Calculated properties

formula & space group & case & functional & remark & result & experiment \\
\hline
FeNaSb$_{2}$O$_{6}$ & R3 & in the unit cell of NaFeBi$_{2}$O$_{6}$ & v2-sregTM & - & total magnetic moment per atom 0.50 Bohr magnetons per atom & - \\
NiRh$_{3}$ & P6$_{3}$/mmc & 8 GPa & DFT-PBEsol & - & a-axis length 5.237 Å; lattice parameter c 4.230 Å; theoretical density 12.14 g cm⁻³; average distance from each atom to its closest neighbor 2.583 Å; avg. NN distance at the Rh site (12 neighbors) 2.611 Å & - \\
ordered Pb$_{2}$MgSe$_{2.5}$Te$_{0.5}$ & P$\bar{3}$m1 & +2.4% isotropic strain within the (11$\bar{2}$0) plane & DFT-r2SCAN & - & harmonic mean of the directional hole effective masses 0.197 m0; E(ε) − E(0) 8.608 meV atom⁻¹; mean biaxial stress (tension positive) 1.977 GPa & - \\
LaCl$_{3}$ & P6$_{3}$/mmc & - & DFT-HSE06 & - & computed lowest direct band-gap energy E$_{dir}$ 5.316 eV & LaCl3 (P63/m): optical gap = 6.53 eV (10 K, luminescence excitation spectrum) \\
Sc$_{4}$CSeS$_{2}$ & Cmme & - & DFT-HSE06 & - & average DOS within approximately ±0.4 eV of the Fermi level 0.298 states/eV per atom & - \\
Sc3Ti3FeBiSb & P-62c & - & PBEsol+DMFT & - & computed band-gap energy 0.00 eV & - \\
NbC & F$\bar{4}$3m & - & RPA@r2SCAN & - & E$_{f}$ 0.02 eV per atom & NbC (Fm-3m): formation enthalpy = -138.9 kJ/mol (298 K) \\
ordered Ta$_{1.5}$Nb$_{0.5}$Ru & Pm & - & DFT-PBEsol & - & computed band-gap energy 0.00 eV & - \\
SnIn$_{2}$SrO$_{6}$ & R$\bar{3}$ & +1% isotropic strain within the (0001) plane & DFT-PBEsol & - & computed band-gap energy 2.24 eV & - \\
orthorhombic CuGeO$_{3}$ & - & [001]–[100] shear strain: +4.5% & r2SCAN+D3(BJ) & doubtful & E(ε) − E(0) 2.036 meV atom⁻¹; average DOS within approximately ±0.2 eV of the Fermi level 0.293 states/eV per atom; spin polarisation near the Fermi level -0.69 % & - \\
Sc3RhIr2Ge3 & Amm2 & - & SevenNet-l3i5 (machine-learned potential) & - & G$_{H}$ 40.73 GPa; Hill Young's modulus E$_{H}$ 111.7 GPa; Poisson's ratio (Voigt–Reuss–Hill average) 0.371; longitudinal acoustic velocity (polycrystalline average) 4.631 km s⁻¹; shear sound speed (polycrystalline) 2.098 km s⁻¹; elastic Debye temperature θ$_{D}$ 275.3 K & - \\
Fe$_{3}$B & Pnma & under uniaxial strain of +1.5% in the [001] direction & EV93 & - & average DOS within approximately ±0.4 eV of the Fermi level 0.780 states/eV per atom; spin polarisation near the Fermi level -20.49 %; highest spin magnetic moment among all atomic sites 2.298 Bohr magnetons & - \\